DFT results

Calculations on 27R-silicon carbide (uniaxial strain ε = +1% along [0001]) with GFN1-xTB (tight binding) yield a volume of 11.4 Å³ per atom. In experiments on unstrained SiC (27-layer polytype, R3m), the volume is 10.34 Å³/atom (diffraction).
With WC, we obtain for tungsten trioxide (space group Pbcm) (uniaxial strain ε = +1.5% along [100]) a volume of 14.0 Å³ per atom. In experiments on unstrained WO3 (P21/c), the volume is 13.24 Å³/atom (diffraction).
With r2SCAN+SOC, we obtain for Rh₂CuGa (space group Fm-3m) a volume of 13.1 Å³ per atom.
Calculations on In2BiSbTe4 (space group P2/m) with r2SCAN yield a volume of 32.9 Å³ per atom.
With PBEsol, we obtain for ordered Sr₀.₅Ca₀.₅SO₄ (space group R-3) a volume of 12.8 Å³ per atom.
With HISS, we obtain for Ga₄AlAs₂Bi₃ (space group Imm2) a volume of 27.4 Å³ per atom.
With PBEsol, we obtain for ordered Cd₀.₂₅Hg₀.₂₅Zn₀.₅Te₀.₅Se₀.₅ (space group Cm) a volume of 28.1 Å³ per atom.
Calculations on Ag₈Al (space group I4/mmm) (-3% equibiaxial strain in (110)) with HSE06 yield a volume of 17.1 Å³ per atom.
With PBEsol, we obtain for Ir₃NiSi₂ (space group P-4m2) a volume of 14.1 Å³ per atom.
With HSE06, we obtain for GaGe2Sb (space group I-42d) a volume of 26.2 Å³ per atom.
With Stillinger-Weber (force field), we obtain for Hg4ZnSe2Te3 (space group Imm2) a volume of 30.2 Å³ per atom.
Calculations on Zn₂Hf₂BiSb (space group Imma) with HISS yield a volume of 21.6 Å³ per atom.
With HSE06, we obtain for TiGeO4 (space group I-4m2) a volume of 10.9 Å³ per atom.
With PBEsol, we obtain for Fe₃In (space group Pm-3m) a volume of 13.2 Å³ per atom.
With r2SCAN+rVV10, we obtain for Hf₂PtSSe₅ (space group P3m1) (under 4 GPa) a volume of 21.5 Å³ per atom.
Calculations on rubidium dibromoiodide (space group R-3m) with AM05 yield a volume of 36.7 Å³ per atom.
Calculations on cubic perovskite potassium tantalate with HSEsol yield a volume of 12.4 Å³ per atom. Measurements on it find a volume of 12.69 Å³/atom (298 K, diffraction).
With SevenNet-0 (machine-learned potential), we obtain for MgHfPd₂ (space group Fm-3m) a volume of 17.4 Å³ per atom.
Calculations on LaLuCu2O4 (space group P-3m1) with HSE06 yield a volume of 16.5 Å³ per atom.
With PBEsol, we obtain for BaCu2GeS3Se (space group P1) a volume of 22.2 Å³ per atom.
Calculations on Ba₂CdIn₂O₆ (space group C2/m) with PBEsol+D3(BJ) yield a volume of 16.7 Å³ per atom.
Calculations on Sc₂PdAu₃ (space group P4mm) with HISS yield a volume of 18.0 Å³ per atom.
With r2SCAN, we obtain for Rh₃In₄ (space group R-3m) a volume of 18.3 Å³ per atom.
Calculations on Bi₂OS₂ (space group P4/nmm) with PET-OMat-S+D3(BJ) (machine-learned potential) yield a volume of 21.6 Å³ per atom.